Computed values

[r2SCAN+rVV10] Pr2BiN [P4/nmm]: volume per atom = 26.6 Å³ per atom
[PBE0] rubidium tellurite [C2/m]: volume per atom = 24.0 Å³ per atom [lab value: volume 22.73 Å³/atom (diffraction)]
[HSE06] Tm2AlS [Cmcm]: volume per atom = 21.8 Å³ per atom
[HSE06] La3BiO6 [R-3]: volume per atom = 18.0 Å³ per atom
[r2SCAN] ordered ZnTe0.25Se0.75 [P-43m]: volume per atom = 24.2 Å³ per atom
[r2SCAN] TaNb2Au [P4_2/mmc]: volume per atom = 17.7 Å³ per atom
[r2SCAN] ZrCu [Cm]: volume per atom = 17.4 Å³ per atom
[HSE06] AgCd2AlS4 [I-42m]: volume per atom = 23.4 Å³ per atom
[r2SCAN] Sc3Ru2Au [P-3m1]: volume per atom = 17.1 Å³ per atom
[r2SCAN+rVV10] La3AgO [Cmcm]: volume per atom = 25.3 Å³ per atom
[HSE06] silver tungsten oxide [Pnnm]: volume per atom = 14.3 Å³ per atom
[HSE06] Zn4Ta2O9 [P-3c1]: volume per atom = 11.0 Å³ per atom
[r2SCAN] In2V2O7 [Fd-3m]: volume per atom = 10.8 Å³ per atom
[r2SCAN+rVV10] Sr3ZnGa [Cmcm]: volume per atom = 33.5 Å³ per atom
[r2SCAN+rVV10] Cs2In7Sb [P-4m2]: volume per atom = 32.3 Å³ per atom
[r2SCAN+rVV10] MgCd2ZnTe4 [I-4]: volume per atom = 32.8 Å³ per atom
[r2SCAN] Pb2OSe [P21/m]: volume per atom = 26.3 Å³ per atom
[r2SCAN+U] CuTi2O2(PO4)2 [P21/c]: volume per atom = 11.8 Å³ per atom
[vdW-DF3-opt2] HfBi [Cmcm]: volume per atom = 24.4 Å³ per atom
[r2SCAN] YAu3 [Pmmn]: volume per atom = 19.8 Å³ per atom
[r2SCAN] YNbN2 [P6_3/mmc]: volume per atom = 12.2 Å³ per atom
[HSE06] Ba2HfTiO6 [P4mm]: volume per atom = 13.7 Å³ per atom
[HSE06] Er2InH2 [I4/mmm]: volume per atom = 16.8 Å³ per atom
[r2SCAN] HfZrC [Imma]: volume per atom = 16.9 Å³ per atom
[r2SCAN] RhCu7 [Fm-3m]: volume per atom = 11.8 Å³ per atom
[r2SCAN] WAl12 [Im-3]: volume per atom = 16.4 Å³ per atom
[HSE06+D3] TlCuZrS3 [Cmcm]: volume per atom = 20.2 Å³ per atom
[HSE06+D3] AuSeO3 [P-1]: volume per atom = 15.5 Å³ per atom
[r2SCAN+rVV10] LaPd2GeSb [P4/nmm]: volume per atom = 21.0 Å³ per atom
[r2SCAN+U] Cu2CoO4 [C2/m]: volume per atom = 10.1 Å³ per atom
[r2SCAN+rVV10] Na3AlAs2 [Ibam]: volume per atom = 23.6 Å³ per atom
[r2SCAN] zinc-blende ZnS [F-43m]: volume per atom = 19.6 Å³ per atom [lab value: volume 19.78 Å³/atom (diffraction)]